Computed values

[rVV10] GeSb2Se2Te2 (space group R3m): V/N = 29.9 Å³/atom
[MACE-MPA-0 (machine-learned potential)] Ga2AlSb3 (space group Imm2, #44): formation energy = -0.17 eV per atom
[DFT-LDA] In5GaPAs5 (space group P3m1, #156), neutral As vacancy defect (site 5 of 5), 36-atom supercell (remark: doubtful: the moment doesn't fit the electron count, so bands are partly filled on this k-mesh): calculated E_LUMO − E_HOMO = 0.000 eV
[HSE06@PBE] Sn3Se2S4 (space group P-1, #2): calculated Eg (direct) = 2.016 eV
[HSE] BaHCl (space group P4/nmm): calculated band gap = 4.61 eV
[GGA-PBEsol] CuPt-ordered InAlP2, (11-20) surface, 6.1 Å thick: E_vac − E_VBM = 5.48 eV
[GGA-PBEsol] Hf3C2N (space group Immm), (001) surface, 9.7 Å film: work function = 3.88 eV
[DFT-LDA] GeBi2Te4 (space group R-3m, #166): V/N = 31.1 Å³/atom; vs lab value: volume 29.61 Å³/atom (diffraction)
[r2SCAN+D4] fully lithiated graphite (LiC6), neutral N in an interstitial position, 42-atom supercell (remark: doubtful): electronic DOS in a window of about ±0.4 eV centered on the Fermi energy = 0.167 states/eV per atom
[GGA-PBEsol] Pt2GeSi (space group P2_1/m, #11), (010) surface, 3.6 Å thick: average nearest-neighbor distance = 2.424 angstrom, distance between the top and bottom atomic planes of the slab = 3.000 angstrom, shortest interatomic distance d_min = 2.389 angstrom
[RPBE] Al2B4P5N (space group C222, #21): harmonic mean of the directional hole effective masses = 0.419 m_e
[GGA-PBEsol] zinc-blende InSb (space group F-43m), Te substituting for Sb, 1 in 16: cell parameter a = 6.546 angstrom, mean dopant-site bond length (CN = 4) = 2.935 angstrom, relative change in volume per atom = 1.131 %
[r2SCAN+D3(BJ)] InTe (space group R3m, #160), nanosheet, 3L: calculated Eg (direct) = 1.116 eV; vs lab value: InTe (P63/mmc): band gap 2.1 eV (film, 1 layer, scanning tunnelling spectroscopy)
[PET-OMat-S+D3(BJ) (machine-learned potential)] Sc9Al2InN12 (space group C2/m): V/N = 10.9 Å³/atom
[PET-MAD-S 1.6 (machine-learned potential)] SrRuBi2 (space group C2/m, #12), neutral Bi vacancy defect (8-fold site), 32-site supercell, all Δμ = 0 relative to the elemental phases: energy of formation = 0.88 eV
[GGA-PBEsol] YScAlN3 (space group P1, #1), Zr-for-Sc substitution (site 2 of 2), site fraction 1/4 (remark: doubtful: it relaxed to a cell whose proportions differ from the given one's by over 8%): substitution energy E_sub = 0.11 eV
[r2SCAN+rVV10] TaMoSe4 (space group P-6m2, #187), W-for-Mo substitution, 1-in-4 doping, with -0.75% equibiaxial strain parallel to (0001) (remark: doubtful: it includes the strain energy of another functional's geometry): substitution energy E_sub = 0.42 eV
[HSE06@PBE] ZrO2 (space group Pca21), (100) surface, 8.0 Å film: calculated band gap = 5.59 eV; vs lab value: bulk ZrO2 (phase not stated): band gap 5.8 eV
[r²SCAN] PdAu (space group P4/nmm, #129): calculated band gap = 0.00 eV
[r²SCAN] GeSi2N4 (space group Pm, #6): calculated width of the largest electronic gap close to EF = 4.267 eV, calculated E_LUMO − E_HOMO = 4.267 eV
[mBJ] willemite-II Si3N4 (space group I-43d), C substituting for N, 1 in 16: total magnetization of the cell = 1 μ_B, maximum site-projected spin moment = 0.410 μ_B
[MACE-MPA-0 (machine-learned potential)] LiAg2Ge (space group Fm-3m, #225), (110) surface, 4.5 Å thick: surface energy per unit area = 0.61 J/m2
[GGA-PBE] BP (space group I-4m2), Be substituting for B, under +1.5% of biaxial strain in the (001) plane, 1 in 16: cell parameter a = 3.264 angstrom, c = 4.545 angstrom, mean dopant-site bond length (CN = 4) = 2.070 angstrom, relative change in volume per atom = 0.577 %
[r2SCAN+D3(BJ)] Cd4S3Te (space group R-3m, #166) (remark: doubtful): electronic DOS in a window of about ±0.4 eV centered on the Fermi energy = 0.112 states/eV per atom
[GGA-PBE] Z-phase NbCrN: electronic DOS in a window of about ±0.4 eV centered on the Fermi energy = 0.404 states/eV per atom
[SCAN] ZrTaN2 (space group P-6m2), neutral Ta vacancy, 36-atom cell, from the pure elements (remark: doubtful: it includes the strain energy of another functional's geometry): energy of formation = 2.62 eV
[GFN1-xTB (tight binding)] Ga4AsP3 (space group P-43m, #215): V/N = 22.8 Å³/atom
[rVV10] WMoSe4 (space group Pmma, #51), nanosheet, 2L: calculated band gap = 1.12 eV; vs lab value: Mo0.5W0.5Se2 (monolayer, P63/mmc): optical gap 1.57 eV (monolayer, 300 K, photoluminescence)
[GGA-PBE] cubic Ag2O (space group Pn-3m): formation energy = -0.12 eV per atom; vs lab value: formation enthalpy -31.05 kJ/mol, or -0.1073 eV/atom (298.15 K)
[GGA-PBE] AgLiCl2 (space group R-3m, #166), (10-10) surface, 8.6 Å thick (remark: doubtful: it includes the strain energy of another functional's geometry): surface energy per unit area = 0.30 J/m2
[GGA-PBE] Hf4CN (space group Cmmm, #65), (010) surface, 7.6 Å thick: work function = 3.42 eV
[GGA-PBEsol] Sn2GeSi (space group P3m1, #156), (11-20) surface, 4.3 Å slab, dangling bonds saturated with H: surface formation energy with respect to the bulk and H2 molecules = 0.124 J/m2